First-principles data

Formula	Space group	Case	lab value	Method	Remark	Result
Ba₂SrMoO₆	Fm3̄m	-	-	r2SCAN meta-GGA	-	effective mass of electrons 0.84 m₀
Pb₄CdSTe₄	R3m	+1.2% shear strain between [11-20] and [1-100]	-	PET-OMat-S (machine-learned potential)	without LO-TO splitting	highest Γ-point phonon frequency 182 1/cm
Sr₂TiPbO₆	C2/m	-	-	DFT (PBEsol)	-	static ε_r 45.4
BaNiZnCl₆	P312	-	-	DFT (PBEsol)	-	calculated VBM–CBM gap 1.30 eV
pyrite-type SiO2	Pa-3	-	SiO2 (rutile (stishovite), P42/mnm): highest zone-centre phonon 967 cm⁻¹ (Raman scattering)	vdW-DF3-opt1	without LO-TO splitting	highest Γ-point phonon frequency 804 1/cm
PdSnBi₂	Cmmm	-	-	DFT (PBEsol)	-	atomic volume 26.7 Å³/atom
ScAlN2	P4/mmm	+2.4% biaxial strain in the (001) plane	-	r2SCAN meta-GGA	-	atomic volume 10.4 Å³/atom
rock-salt SrS	-	-0.8% uniaxial strain along [111]	unstrained SrS (NaCl structure, Fm-3m): smallest direct gap 4.83 eV (2 K, at X)	DD-r2SCANH	-	calculated smallest valence-to-conduction band gap at the same k-point 4.659 eV
Tl₃VS₄	I4̄3m	-	volume 26.41 Å³/atom (diffraction)	DFT-LDA	-	atomic volume 24.3 Å³/atom
Ge₄I₃Br₅	Cm	-	-	r2SCAN+rVV10	-	formation energy per atom -0.69 eV/atom
MgCd₃Se₄	R3m	-	-	DFT (PBEsol)	-	atomic volume 27.6 Å³/atom
GaAl₂P₃	Imm2	+1% uniaxial strain along [100]	-	PBEsol+D3(BJ)	-	calculated VBM–CBM gap 1.42 eV
Cs3AgBr4	Pm-3m	-	-	PET-OMAD-S (machine-learned potential)	-	incompressibility 16 GPa
SnZn₄S₅	Imm2	on the lattice of SnZn4Se5	-	DD-RSH-CAM+SOC	doubtful: the cells may differ in a second way, such as a distortion that only some of them made, so their differences needn't come from the stated change	calculated smallest valence-to-conduction band gap at the same k-point 3.021 eV
BaSrTe₂	P4/mmm	+2% uniaxial strain along [001]	-	r2SCAN meta-GGA	-	strain energy per atom 3.383 meV per atom; stress along the uniaxial loading direction (positive for tension) 1.313 GPa
SrHgF4	P4/nmm	2 + 2 superlattice	-	DFT (PBEsol)	-	effective mass of electrons 0.54 m₀
Sn₂GeSe₃	P3m1	+0.8% biaxial strain in the (11-20) plane	-	DFT (PBEsol)	-	strain energy per atom 0.902 meV per atom; mean in-plane stress σ_∥ (positive = tensile) 0.704 GPa
MgCdGe₂As₄	I4̄	-	-	PBE0	without LO-TO splitting	highest Γ-point phonon frequency 295 1/cm
RbTaSCl₄	C2	+1% biaxial strain in the (010) plane	-	PET-OMAD-S (machine-learned potential)	-	atomic volume 27.5 Å³/atom
Mg₃Cd₂HgS₆	P3m1	-	-	r2SCAN meta-GGA	-	effective mass of electrons 0.22 m₀
Ga₃GeCN₃	Pm	at 4.5 GPa	-	r2SCAN+D3(BJ)-ATM	without LO-TO splitting	highest Γ-point phonon frequency 780 1/cm
CaS₂	C2/c	-	-	HSE06 hybrid DFT	doubtful	effective mass of electrons 0.33 m₀
LaNi₄Si	Cmmm	-	-	LAK	-	calculated VBM–CBM gap 0.00 eV
Ga₂Se₃	Imm2	on the lattice of Ga2S3	-	r2SCAN meta-GGA	-	⟨d_NN⟩ 2.338 Å; average distance from the Se site to its first coordination shell 2.375 Å
VBiO₅	C2/c	-	-	r2SCAN meta-GGA	-	atomic volume 15.7 Å³/atom
NaK₃TiS₄	P4̄3m	-	-	M08-SO	-	calculated VBM–CBM gap 3.48 eV
VMoN	P4/nmm	on the lattice of NbMoN	-	HISS	-	density of states within about 0.2 eV of the Fermi energy 0.363 states/eV per atom
Cr₃Si	Fm3̄m	-1.6% uniaxial strain along [001]	unstrained Cr3Si (Pm-3n): volume 11.81 Å³/atom (diffraction)	DFT (PBEsol)	-	atomic volume 11.2 Å³/atom
Cu₂ZnZrSe₄	I4̄2m	+3% shear strain between [001] and [100]	-	DFT (PBEsol)	doubtful	direction-averaged optical dielectric constant 10.59; n_avg (long-wavelength limit, mean over directions) 3.253
Pb₃MgSnTe₅	R3m	-	-	PET-OMAD-S (machine-learned potential)	-	elastic modulus C44 34.99 GPa; VRH Poisson's ratio 0.287; longitudinal sound velocity v_l (polycrystalline) 3.020 km s⁻¹; transverse elastic wave velocity in the polycrystal 1.649 km s⁻¹; elastic Debye temperature θ_D 173.6 K
CuAsN₂	I4̄2d	-	-	PET-OMAD-S (machine-learned potential)	-	incompressibility 161 GPa
K₂Mg₂AsBi	P4mm	-	-	r2SCAN meta-GGA	without LO-TO splitting	highest Γ-point phonon frequency 275 1/cm